Simulation summary

Experimentally, Sc2Te3 (Fddd) has a volume of 29.41 Å³/atom (298 K, diffraction). PET-OMAD-S (machine-learned potential) gives Sc2Te3 [C2/c] a cell volume per atom of 28.6 A^3/atom.
BEEF-vdW predicts that MgZr2Ta [Cmmm] has a cell volume per atom of 21.7 A^3/atom.
HISS predicts that AlCo2Ni [P4/mmm, no. 123] (remark: doubtful: it relaxed to a cell whose proportions differ from the given one's by over 8%) has a cell volume per atom of 11.6 A^3/atom.
hybrid DFT (HSE06) predicts that Mg2SnGeN4 [I-4] has a cell volume per atom of 12.7 A^3/atom.
DFT (r2SCAN) predicts that Ni5Al [Cmmm] (-4.5% uniaxial strain along [001]) has a cell volume per atom of 10.7 A^3/atom.
DFT (LDA) predicts that Ge3Si2 [Imm2, no. 44] has a cell volume per atom of 21.4 A^3/atom.
PET-OMat-S (machine-learned potential) gives CdSnAs2 [P-4m2] (-1.2% biaxial strain in the (001) plane) a cell volume per atom of 29.3 A^3/atom.
DFT (r2SCAN) predicts that Cd2Be2S3Se [R3m, no. 160] (-1% [1-100] uniaxial strain) has a cell volume per atom of 20.3 A^3/atom.
PET-OMAD-S+D3(BJ) (machine-learned potential) gives HfSe2 [R-3m, no. 166] (at p = 4 GPa) a cell volume per atom of 21.4 A^3/atom.
r²SCAN+rVV10 predicts that YPd5Si [P4/mmm, no. 123] has a cell volume per atom of 16.1 A^3/atom.
vdW-DF-C09 predicts that Li2LaO6I [R-3, no. 148] (at p = 8 GPa) has a cell volume per atom of 11.9 A^3/atom.
DFT (r2SCAN) gives Ca4Pd4ZnHg [C2/m, no. 12] a cell volume per atom of 21.9 A^3/atom.
PET-OMat-S (machine-learned potential) predicts that InGa2P3 [C222_1, no. 20] has a cell volume per atom of 22.6 A^3/atom.
rigid-ion Morse (force field) predicts that Mg3ZnO4 [C2/m, no. 12] (at p = 6 GPa) has a cell volume per atom of 9.1 A^3/atom.
HISS gives D022 VAl3 [I4/mmm] a cell volume per atom of 14.2 A^3/atom.
OFR2 predicts that MgZn3S2Se2 [Amm2] has a cell volume per atom of 21.5 A^3/atom.
In experiments on InS (Pnnm), the volume is 23.29 Å³/atom (diffraction). PET-MAD-S 1.6+D3(BJ) (machine-learned potential) predicts that InS [Pnnm] has a cell volume per atom of 23.9 A^3/atom.
BEEF-vdW predicts that ZrSe2Br2 [C2/m, no. 12] has a cell volume per atom of 30.6 A^3/atom.
HISS predicts that Y2AgAuTe [P-6m2, no. 187] (at p = 6 GPa) has a cell volume per atom of 24.7 A^3/atom.
PET-OMat-S+D3(BJ) (machine-learned potential) gives Hf2ZrS2Se4 [C2/m] (-1% biaxial strain in the (001) plane) a cell volume per atom of 23.2 A^3/atom.
hybrid DFT (HSE06) predicts that InAl3N2As2 [P3m1] (at 5 GPa) has a cell volume per atom of 16.7 A^3/atom.
r²SCAN+SOC gives MgCd2Ge3As6 [C2, no. 5] a cell volume per atom of 25.1 A^3/atom.
SevenNet-0 (machine-learned potential) gives CsNa2RhCl6 [R-3, no. 148] (at p = 6 GPa) a cell volume per atom of 23.0 A^3/atom.
r²SCAN+D3(BJ) predicts that ZnAsS3 [C2/m, no. 12] has a cell volume per atom of 20.7 A^3/atom.
When unstrained AgAlO2 (P63/mmc) is measured, the volume is 11.09 Å³/atom (diffraction). DFT (r2SCAN) gives delafossite AgAlO2 [R-3m] (+0.8% biaxial strain in the (0001) plane) a cell volume per atom of 11.2 A^3/atom.
DFT (r2SCAN) predicts that CaY2Pt2Au [I4mm, no. 107] has a cell volume per atom of 21.9 A^3/atom.
MACE-MPA-0 (machine-learned potential) gives Hf2Zr2CN3 [Cmmm, no. 65] a cell volume per atom of 12.1 A^3/atom.
rigid-ion Morse (force field) predicts that Al4GeO8 [C2/m, no. 12] (+1% [100] uniaxial strain) has a cell volume per atom of 9.6 A^3/atom.
DFT-PBEsol predicts that W5Ru [Cmmm] has a cell volume per atom of 15.4 A^3/atom.
DFT (r2SCAN) predicts that Ta2PtGa3 [R-3m] has a cell volume per atom of 15.4 A^3/atom.
r²SCANh gives ReAlSn [I4mm, no. 107] a cell volume per atom of 16.2 A^3/atom.
hybrid DFT (HSE06) predicts that MoGeSi [Cmmm, no. 65] has a cell volume per atom of 14.0 A^3/atom.